DFT results

formula & symmetry & functional & formation energy [eV per atom] & experimental value \\
\hline
layered perovskite Sr$_2$RuO$_4$ & - & optB86b-vdW & -2.32 & - \\
2H-SnS2 & P-3m1 & DFT-r2SCAN & -0.49 & formation enthalpy -153.6 kJ/mol (hexagonal, 298.15 K) \\
AlB2-type HfB$_2$ & P6/mmm & r2SCAN+D3 & -1.10 & formation enthalpy -335.98 kJ/mol (AlB2 type, 298 K) \\
RbCuZrSe3 & Cmcm & revTPSS & -1.17 & - \\
YbP & Fm-3m & revTPSS & -1.35 & - \\
montebrasite (LiAl(PO$_4$)(OH)) & - & DFT-HSE06 & -2.46 & - \\
Hg3AsS4Br & P63mc & r2SCAN+D3 & -0.29 & - \\
Co$_3$Sn$_2$S$_2$ & R$\bar{3}$m & vdW-DF3-opt2 & -0.41 & - \\
wurtzite MgTe & P63mc & BEEF-vdW & -0.90 & formation enthalpy -208 kJ/mol (powder, tabulated experimental enthalpy) \\
magnesite (MgCO$_3$) & R$\bar{3}$c & revPBE & -1.89 & formation enthalpy -1096 kJ/mol (298 K) \\
C54 TiSi2 & Fddd & revPBE & -0.53 & formation enthalpy -0.62 eV/atom (298 K) \\
spinel Co$_3$S$_4$ & - & MS2 & -0.60 & formation enthalpy -347.5 kJ/mol (linnaeite, 298 K) \\